| compound | space group | functional | volume [Å³/atom] | experiment |
|---|---|---|---|---|
| Mg8Pb | I4/mmm, tetragonal | vdW-DF3-opt2 | 23.3 | - |
| Ni5Pt4 | I4/mmm, tetragonal | DFT (r2SCAN) | 12.9 | - |
| chalcopyrite magnesium germanium arsenide | - | vdW-DF-cx | 24.7 | - |
| langasite-type lanthanum gallogermanate | - | DFT (r2SCAN) | 12.9 | - |
| SrPrIr4 | F-43m, cubic | DFT (r2SCAN) | 18.9 | - |
| BaCaV2O7 | Pnma, orthorhombic | r²SCAN+U | 15.1 | - |
| LaRhIn2 | Cmcm | r²SCAN+rVV10 | 22.9 | volume = 22.85 Å³/atom (diffraction) |
| ZnInAlS4 | I-4, tetragonal | DFT (r2SCAN) | 22.7 | - |
| LuPdIn | P-62m, hexagonal | DFT (r2SCAN) | 20.7 | - |
| Ni7PtSi8 | P-1, triclinic | DFT (r2SCAN) | 12.3 | - |
| WSiO5 | C2/c, monoclinic | hybrid DFT (HSE06) | 12.8 | - |
| Sr4SbAsO | P4/nmm, tetragonal | DFT (r2SCAN) | 29.2 | - |